[DFT-r2SCAN] HgRb2S4Sn (100) (space group C2): ionization potential = 5.92 eV
[DFT-r2SCAN] V3Cu2 (space group I4/mmm): net magnetization = 0.00 μ_B/atom
[optB86b-vdW] BeN4Si2Zn (space group I-4): mean atomic volume = 9.4 A^3/atom
[DFT-r2SCAN] PtSc (space group Pnma): ρ = 10.77 g cm⁻³, energy above the convex hull of competing phases = 14 meV/atom, cohesive energy of the solid = 6.16 eV per atom, Fermi-level density of states = 0.56 per eV per atom
[DFT-r2SCAN] GdCrTeO6 (space group P-31c): mean atomic volume = 12.6 A^3/atom
[the study of adsorption in HSE06+D4 (starting from r2SCAN+rVV10's structures)] ordered In0.5Ga0.5As0.5P0.5 (11-20) (space group R3m): O* adsorption energy ΔE_ads (hybrid DFT, HSE06+D4) = 0.53 eV, S* adsorption energy ΔE_ads (hybrid DFT, HSE06+D4) = -0.38 eV, ΔE_O* − ΔE_S* at the HSE06-D4 level = 0.908 eV
[r2SCAN+rVV10] Ag2CdGeS4 (space group Pmn21), (010) surface: EA (semi-local DFT) = 4.63 eV, ionisation potential from a semi-local functional = 5.70 eV
[PBE0] F48GeK8Li8Pb7 (space group P312): mean atomic volume = 16.5 A^3/atom
[DFT-r2SCAN] AlCdCuS3 (space group C222_1): net magnetization = 0.00 μ_B/atom
[DFT-r2SCAN] Li2RhO3 (space group C2/m): calculated energy band gap = 0.00 eV
[DFT-r2SCAN] MoNiB2 (space group Pnma): heat of formation = -0.42 eV per atom
[DFT-r2SCAN] CaGeO3 wollastonite (space group P-1) (remark: or more): maximum eigenvalue of the hole effective-mass tensor = 50 mₑ
[DFT-r2SCAN] Cu2Te2Y7 (space group Imm2) (remark: the magnetic order is undecided): net magnetization = 0.00 μ_B/atom
[DFT-HSE06] Na2SiTeO6 (space group R3): calculated minimum direct energy gap = 5.55 eV, calculated band gap with SOC = 5.40 eV, ρ = 4.33 g cm⁻³, energy above the convex hull of competing phases = 33 meV/atom
[DFT-HSE06] Er2CdS4 (space group Fd-3m) (remark: 4f levels left out): calculated energy band gap = 2.09 eV [experimental value: optical gap = 1.8 eV (spinel, approximate, optical absorption)]
[an estimate of Ce³⁺'s light (r2SCAN+U ΔSCF and a learned potential's force constants)] Lu2O7Zr2 (space group C2/m): estimated Stokes shift of the Ce³⁺ emission = 0.25 eV, estimated PL linewidth of each Ce(III) doublet component at T = 300 K = 211 meV
[DFT-r2SCAN] Ag4LaMg6 (21-31) (space group P-6m2): surface energy per unit area = 0.95 J m-2
[DFT-r2SCAN] CaFe2O4-type NaO4Ti2 (001): H adsorption energy (r2SCAN) = -0.19 eV
[DFT-r2SCAN] Al8La3Sc (space group R3m): ρ = 4.39 g cm⁻³, energy above the convex hull of competing phases = 37 meV/atom, cohesive energy of the solid = 4.21 eV per atom, Fermi-level density of states = 0.70 per eV per atom
[DFT-HSE06] SrHf4N6 (space group C2/m): calculated minimum direct energy gap = 1.01 eV, calculated band gap with SOC = 0.99 eV
[DFT-r2SCAN] ordered Cd0.8Zn0.2O (space group R3m): heat of formation = -1.22 eV per atom
[OFR2] A15 chromium metal: heat of formation = 0.13 eV per atom
[DFT-r2SCAN] Ca2Fe2Ni15 (space group R-3m): rigidity modulus = 81 GPa, elastic modulus = 205 GPa
[DFT-r2SCAN] Mo3Nb6Ti (space group C2/m): rigidity modulus = 41 GPa, elastic modulus = 115 GPa
[DFT-r2SCAN] Mg2SSe2Zn (space group Cmc2_1), neutral vacancy on the Zn sublattice (VZn), Zn-rich: ΔEf = 4.57 eV
[DFT-HSE06] double perovskite CaO6Sr2W (space group P2_1/c): calculated energy band gap = 4.67 eV [experimental value: band gap = 3.6 eV (powder, diffuse reflectance)]
[DFT-r2SCAN] BRh2Zn2 (031) (space group Cmcm) (remark: perhaps lowered by a distortion): surface energy per unit area = 1.64 J m-2
[DFT-r2SCAN] Al5Mn2Ti (space group I4/mmm): calculated energy band gap = 0.00 eV
[DFT-r2SCAN] ZrAl2 (zirconium dialuminide) (space group Fd-3m): heat of formation = -0.61 eV per atom [experimental value: ZrAl2 (C14 Laves, MgZn2 type (hP12), P63/mmc): formation enthalpy = -168.9 kJ/mol (298 K, solution calorimetry in liquid Al)]
[DFT-r2SCAN] TaNb8 (space group I4/mmm), dilute Ca solute: dissolution energy of calcium = 2.80 eV, solution energy of Ca referenced to its chemical potential at saturation = 2.80 eV, volume change per Ca solute atom = 9.0 Å3
[r2SCAN+rVV10] Au4Pd3 (space group Immm): mean atomic volume = 16.1 A^3/atom
[DFT-r2SCAN] BaBiGdO6Sr (space group P-1) (remark: the magnetic order is undecided): net magnetization = 0.00 μ_B/atom